First-principles data

rhombohedral SbGaN2 (R-3m) was studied in SevenNet-0 (machine-learned potential), where its volume equals 12.5 Å³/atom.

VGaF3 (Pm-3m) (+2% biaxial strain in the (001) plane) was studied in hybrid DFT (HSE06), where its volume equals 14.7 Å³/atom.

Within SevenNet-0+D3(BJ) (machine-learned potential), Sr2Zr3O8 (C2/m) (at 4 GPa) is found to have a volume of 14.9 Å³/atom.

When PuSb (Fm-3m) is measured, the volume is 30.39 Å³/atom (diffraction). Within DFT (PBEsol), PuSb (Pm-3m) is found to have a volume of 25.4 Å³/atom.